DFT results

Hg$_2$ZnO$_3$ (mercury zinc oxide) (Cmc2$_1$), (100)-oriented surface, t$_{film}$ = 5.3 Å by HSE06 hybrid DFT → computed band gap 2.84 eV
Ba3CaMg4P4H4 (I4mm) by HSE03 → computed band gap 1.96 eV
U-Bi compound UBi$_2$ (P4/nmm), (100)-oriented surface, t$_{film}$ = 4.4 Å by DFT (PBEsol) (remark: not the ground state) → computed band gap 0.00 eV [measured: bulk UBi2 (P4/nmm): band gap 0 eV (a metal, no gap)]
CdPbAsP (Cc), (010) surface, 4.3 Å film by DFT (PBEsol) → computed band gap 0.81 eV
Nb$_2$PdPtGe$_2$ (niobium palladium platinum germanide) (Pmc2$_1$) by HSE06 hybrid DFT → computed band gap 0.00 eV
HfZr$_5$N$_5$ (hafnium zirconium nitride) (C2/m), (100)-oriented surface, t$_{film}$ = 14.5 Å by DFT (PBEsol) → computed band gap 0.00 eV
HfZrPtSe6 (Cm) by HSE06 hybrid DFT → computed band gap 1.25 eV
Cs$_2$RbScF$_6$ (cesium rubidium scandium fluoride) (Fm$\bar{3}$m), (110)-oriented surface, t$_{film}$ = 6.6 Å by r2SCAN meta-GGA → computed band gap 6.34 eV
La$_2$I$_5$ (lanthanum iodide) (P2$_1$/m), (001)-oriented surface, t$_{film}$ = 14.7 Å by HSE06 hybrid DFT → computed band gap 0.00 eV
ordered Cd$_{0.2}$Zn$_{0.8}$Se$_{0.2}$Te$_{0.8}$ (R3m), (11$\bar{2}$0)-oriented surface, t$_{film}$ = 8.6 Å by r2SCAN meta-GGA → computed band gap 2.11 eV
Pb4CdTeS4 (Immm) by HSE06 hybrid DFT → computed band gap 0.80 eV
Ca-Ag-In compound Ca$_3$AgIn$_2$ (P4/mmm), (110)-oriented surface, t$_{film}$ = 7.8 Å by vdW-DF3-opt2 → computed band gap 0.00 eV
HfSnS4 (P21/m), sheet, 2 layers by rev-vdW-DF2 → computed band gap 1.22 eV
Sc6SiSe3S2 (C2/m) by HSE06 hybrid DFT → computed band gap 0.00 eV
Sb$_2$Se$_3$ (P2$_1$/m), (010)-oriented surface, t$_{film}$ = 8.0 Å by HISS → computed band gap 2.05 eV [measured: bulk Sb2Se3 (orthorhombic, Pnma): band gap 1.2 eV (0 K, approximate)]
Sc$_3$Te$_2$Se$_2$ (C2/m), (110)-oriented surface, t$_{film}$ = 3.7 Å by HSE06 hybrid DFT → computed band gap 0.00 eV
Co-Ni compound Co$_4$Ni, (110)-oriented film, slab thickness ca. 8 Å, Miller indices {210} referred to the underlying cubic lattice by r2SCAN meta-GGA → computed band gap 0.00 eV
HfTa2Nb2 (R-3m), (11-20) surface, 11.7 Å film by r2SCAN meta-GGA → computed band gap 0.00 eV
Ag$_2$SiAs$_2$ (I$\bar{4}$2d), (110)-oriented surface, t$_{film}$ = 12.0 Å by HSE06 hybrid DFT → computed band gap 1.53 eV
MgAuZn2 (I4/mmm), (100) surface, 6.0 Å film by HSE06 hybrid DFT → computed band gap 0.00 eV
Rh2Sb (Pnma) by PBEsol+DMFT → computed band gap 0.00 eV
ScNbSi (scandium niobium silicide) (P4/nmm), (100)-oriented surface, t$_{film}$ = 7.7 Å by r²SCAN+rVV10 → computed band gap 0.00 eV
Sc4FeGa, (010) film, about 12 Å thick (on the ordered crystal's own axes), with Hf for the outermost Sc by HSE06 hybrid DFT → computed band gap 0.00 eV
Mg-V-Rh compound Mg$_3$VRh$_4$ (P4/mmm), (110)-oriented surface, t$_{film}$ = 10.8 Å by HSE06 hybrid DFT → computed band gap 0.00 eV